Computed values

ferroelectric sodium nitrite, (010) slab, 13.7 Å film; MACE-MPA-0+D3(BJ) (machine-learned potential); specific surface energy: 0.56 J m⁻²
WZ indium monophosphide, (11-20) slab, 4.2 Å film; HSE06@PBE; calculated minimum direct band gap: 2.686 eV [lab value: InP (P63mc): band gap = 1.42 eV (nanostructure, 300 K, photoluminescence)]
spinel Rh2MgO4; DFT-HSE06; calculated band gap E_g: 3.16 eV
Nb3B2 (P4/mbm); DFT (LDA); mean density of states in a window of roughly ±0.2 eV centred on E_F: 0.273 states/eV per atom
C15 HfZn2 (Fd-3m); DFT-PBEsol (remark: doubtful); mean density of states in a window of roughly ±0.4 eV centred on E_F: 0.902 states/eV per atom
NiCoGeSi (Pmc2_1), (010) slab, 17.5 Å film; DFT (LDA); work function: 4.35 eV
Al2InP2As (Imm2); DFT-PBEsol; atomic volume: 22.7 Å³/atom
Al3GaTe2SeS (P3m1); HSEsol; calculated band gap E_g: 1.27 eV
La2B4O8BrCl (P1); PBEsol+D3; E_f: -2.93 eV/atom
WMoSe3Te (P3m1), P substituting for Te, 1 in 4; DFT-HSE06; calculated largest spacing between adjacent energy levels near the Fermi level: 0.782 eV; calculated electronic gap between occupied and empty levels: 0.000 eV
TaSiC2 (P6_3mc), (10-10) slab, 5.6 Å film; PET-OMat-S (machine-learned potential); specific surface energy: 1.44 J m⁻²
IrPt2Al4 (Cm); DFT-PBE; ρ: 9.279 g/cm³; average nearest-neighbor distance ⟨d_NN⟩: 2.511 angstrom; lattice constant a: 11.62 angstrom; lattice constant b: 3.997 angstrom; c lattice constant: 5.590 angstrom; interaxial angle β in the conventional cell: 107.9 deg
orthorhombic caesium lead bromide, (010) slab, 9.1 Å film; DFT-PBEsol; valence band maximum below the vacuum level: 5.89 eV [lab value: CsPbBr3 (orthorhombic perovskite, Pnma): ionisation energy = 5.61 eV (film, UPS)]
AlTa (R-3m); DFT-PBE; lattice constant a: 2.922 angstrom; c lattice constant: 14.08 angstrom
Ni2KSe2 (I4/mmm); DFT-PBEsol; lattice constant a: 3.880 angstrom; c lattice constant: 12.78 angstrom [lab value: a = 3.909, c = 13.412 Å (300 K, diffraction)]
PdNiInSb (Pmn21), (100) surface, 3.6 Å film; PET-OMat-S (machine-learned potential); specific surface energy: 0.66 J m⁻²
B2NP (R3m), (11-20) slab, 8.7 Å film; HSE03; valence band maximum below the vacuum level: 5.14 eV
PtSeTe (P3m1), (11-20) slab, 7.9 Å film; DFT-PBE; mean density of states in a window of roughly ±0.2 eV centred on E_F: 0.678 states/eV per atom
spinel cadmium thiochromite (Fd-3m), neutral Cr_Cd, 28-atom cell; DFT-r2SCAN; total magnetization of the cell: 28 μB; maximum spin magnetic moment on a single atom: 3.270 μB
OsMo (P-6m2), (11-20) slab, 8.3 Å film; DFT-PBEsol; work function: 4.40 eV
Al2GaInZn2O8 (C2/m); SevenNet-l3i5 (machine-learned potential); polycrystalline shear modulus in the Voigt-Reuss-Hill approximation: 77.47 GPa; Hill-averaged Young's modulus: 201.4 GPa; ω_max(Γ) of the simulation cell: 654.2 1/cm; mixing enthalpy with respect to Imma ZnInAlO4 and Imma ZnGaAlO4: 6.264 meV atom⁻¹; isotropic Poisson ratio (VRH): 0.300; aggregate compressional wave velocity V_P: 7.069 km/s
titanium (P6/mmm), (0001) slab, 6.5 Å film; DFT-PBEsol; average nearest-neighbor distance ⟨d_NN⟩: 2.632 angstrom; geometric slab thickness excluding atomic radii: 5.334 angstrom; shortest interatomic contact: 2.606 angstrom
Ti3Ta2Ru5 (P2/m); MACE-MPA-0 (machine-learned potential); bulk modulus B_0: 226 GPa
PtPdSi (I-4m2), neutral Si vacancy, 24-atom cell, from the pure elements; PET-OMat-S (machine-learned potential) (remark: doubtful); E_f: 1.73 eV
Ru2PAs (Pmc2_1), (010) slab, 19.4 Å film; DFT-PBE; calculated band gap E_g: 0.00 eV
cadmium monoantimonide (Pbca), (001) slab, 17.1 Å film; WC; valence band maximum below the vacuum level: 4.39 eV
FeCo, (100)-oriented film, about 8 Å thick, with Mn for the outermost Fe; DFT-PBE; work function: 3.86 eV
Al2GaInN4 (Pm); DFT-PBE; atomic volume: 12.2 Å³/atom
lithium gallium ditelluride (R3m), (11-20) slab, 11.0 Å film; DFT-PBE; specific surface energy: 0.16 J m⁻²
CuPt-ordered In2AsSb (R3m), (11-20) surface, 8.9 Å film; PBE+D3(BJ); calculated band gap E_g: 0.84 eV [lab value: InAs0.50Sb0.50 (alloy, zinc blende, F-43m): band gap = 0.11 eV (film, 5 K, magneto-infrared transmission)]
InScSi2O7 (C2), neutral V_O (site 4 of 4), 33-atom cell; DFT-r2SCAN; maximum change in position of a host atom: 0.308 angstrom
Ga2InSb3 (I-4m2), (100) slab, 8.8 Å film; DFT (LDA); E_vac − E_CBM: 4.08 eV